First-principles data

According to r²SCAN, WHfCAl in R3m has a near-Fermi-level density of states (DOS, window half-width ≈ 0.2 eV) of 0.447 states/eV per atom and an average Fermi velocity of 4.078 10⁵ m/s.
At the HSE06@PBE level, a sheet of Ge2SSe shows a theoretical energy gap of 1.39 eV.
At the r2SCAN+rVV10 level, VHI in P63/mmc (P = 6 GPa) shows a magnetic moment per atom of 1.00 μ_B/atom.
According to r²SCAN, alpha-cristobalite SiO2 in P41212 has a theoretical smallest direct gap of 6.179 eV. In experiments on SiO2 (P42/mnm), the optical gap is 8.75 eV (single crystal, 290 K, optical absorption threshold).